Calculated properties

Within PET-OMAD-S (machine-learned potential), rhombohedral AgBS2 [R3m, No. 160] is found to have a formation energy per atom of -0.01 eV per atom.

Within DFT-PBEsol, orthorhombic TiTaSiGe [Pmm2, No. 25] is found to have a formation energy per atom of -0.40 eV per atom.

hexagonal RbNaBeF4 [P63, No. 173] was studied in SevenNet-0 (machine-learned potential), where its formation energy per atom equals -3.01 eV per atom.

Within PET-OMat-S (machine-learned potential), monoclinic NbW2VSi5 [Cm, No. 8] is found to have a formation energy per atom of -0.26 eV per atom.

Within DFT (LDA), NaLiNb2O4 [P-3m1] (remark: doubtful: it includes the strain energy of another functional's geometry) is found to have a formation energy per atom of -2.65 eV per atom.

monoclinic TaSbS5 [P2/m, No. 10] was studied in DFT-PBE (remark: doubtful: it includes the strain energy of another functional's geometry), where its formation energy per atom equals -0.16 eV per atom.

Within DFT (LDA), orthorhombic ordered Ta0.5Nb0.5P [Imm2, No. 44] is found to have a formation energy per atom of -1.07 eV per atom.

Within DFT-PBEsol, CoPt2Ni [Cm] is found to have a formation energy per atom of -0.05 eV per atom.

Within DFT-r2SCAN, SnC [R3m] is found to have a formation energy per atom of 0.70 eV per atom.

Within DFT (LDA), orthorhombic Cd3Se2Te [Imm2, No. 44] is found to have a formation energy per atom of -0.47 eV per atom.

tetragonal SrNbO3 [P4/mbm, No. 127] was studied in DFT (LDA), where its formation energy per atom equals -3.29 eV per atom.

Experiment gives PtSi (Pnma) a formation enthalpy of -120 kJ/mol (298.15 K). tetragonal platinum silicide [P4/nmm, No. 129] was studied in PET-OMat-S (machine-learned potential), where its formation energy per atom equals -0.59 eV per atom.

Within DFT (LDA), orthorhombic Cd3Se2S [Imm2, No. 44] is found to have a formation energy per atom of -0.58 eV per atom.

monoclinic Bi3SbSeTe5 [Cm, No. 8] was studied in DFT-PBE, where its formation energy per atom equals -0.21 eV per atom.

Within DFT (LDA), rhombohedral ordered Sn0.5Si1.5C3 [R3m, No. 160] (remark: doubtful: it includes the strain energy of another functional's geometry) is found to have a formation energy per atom of 0.90 eV per atom.

Within WC, triclinic AgSiF6 [P-1, No. 2] is found to have a formation energy per atom of -2.45 eV per atom.